Simulation summary

Task: estimate the DFT-PBEsol result for MgCd2Hf3N6 [P31m].
Answer: atomic volume 13 Å³ per atom

Q: What does DFT-HSE06 give for Nb2MoSi2 [P4/mbm]?
A: The atomic volume is 15 Å³ per atom.

Task: estimate the DFT-r2SCAN result for Pt2NiCu9 [P-3m1].
Answer: atomic volume 12 Å³ per atom

Q: What does DFT-HSE06 give for dicalcium stannate [I4/mmm]?
A: The atomic volume is 14 Å³ per atom.
Experimentally, Ca2SnO4 (Pbam) has a volume of 13.02 Å³/atom (diffraction).